Q: What does r2SCAN+U give for Ni₂FeF₇ (No. 4)?
A: The magnetic moment is 0.0 μB/atom.

Task: estimate the r2SCAN+rVV10 result for ThZr2Se3S3 (C2/m).
Answer: magnetic moment 0.0 μB/atom

Q: What does r2SCAN give for Cu₂RhTiO₆ (No. 2)?
A: The magnetic moment is 0.1 μB/atom.

Task: estimate the r2SCAN+rVV10 result for SiAs₂Se₅ (No. 2).
Answer: magnetic moment 0.0 μB/atom

Task: estimate the r2SCAN result for rock-salt niobium carbide (No. 225).
Answer: magnetic moment 0.0 μB/atom

Task: estimate the PBEsol result for MgAu₃Al₅ (No. 44).
Answer: magnetic moment 0.0 μB/atom

Q: What does r2SCAN give for LaSn3Si3 (P-1)?
A: The magnetic moment is 0.0 μB/atom.

Q: What does HSE06 give for Sr₂ON₂ (No. 141)?
A: The magnetic moment is 0.0 μB/atom.

Task: estimate the r2SCAN result for MgIn (No. 88).
Answer: magnetic moment 0.0 μB/atom

Q: What does r2SCAN+rVV10 give for Pt₄CuSb₃ (No. 1)?
A: The magnetic moment is 0.0 μB/atom.

Q: What does r2SCAN+rVV10 give for MnSc₂HfSe₆ (No. 2)?
A: The magnetic moment is 0.0 μB/atom.

Q: What does r2SCAN give for Ba₃RhAs₃ (No. 12)?
A: The magnetic moment is 0.0 μB/atom.

Task: estimate the r2SCAN result for Mn₅SiB₂ (No. 140).
Answer: magnetic moment 1.2 μB/atom
In experiments on Mn5SiB2 (I4/mcm), the saturation moment per atom is 0.7662 μB (polycrystal, 5 K, SQUID magnetometry).

Task: estimate the r2SCAN result for BaAl₂O₃(TeO₃) (No. 2).
Answer: magnetic moment 0.0 μB/atom

Task: estimate the r2SCAN+rVV10 result for Nb₃MnP₄ (No. 194).
Answer: magnetic moment 0.0 μB/atom

Task: estimate the r2SCAN+rVV10 result for La2FeTe4 (P21).
Answer: magnetic moment 0.0 μB/atom

Task: estimate the r2SCAN result for TaV2C2 (Fddd).
Answer: magnetic moment 0.0 μB/atom

Q: What does r2SCAN give for Mn2GeAs (P-6m2)?
A: The magnetic moment is 1.7 μB/atom.

Task: estimate the r2SCAN result for Ta₂MnB₄ (No. 71).
Answer: magnetic moment 0.0 μB/atom

Q: What does r2SCAN give for FeRu₂ (No. 63)?
A: The magnetic moment is 0.0 μB/atom.

Task: estimate the HSE06 result for YCu₃O₃ (No. 52).
Answer: magnetic moment 0.0 μB/atom

Task: estimate the r2SCAN result for La₂PtO₅ (No. 140) (remark: the magnetic order is undecided).
Answer: magnetic moment 0.2 μB/atom

Q: What does r2SCAN give for AuAl (No. 12)?
A: The magnetic moment is 0.0 μB/atom.

Task: estimate the r2SCAN+rVV10 result for Mg₂Ga₂PN₅ (No. 44).
Answer: magnetic moment 0.0 μB/atom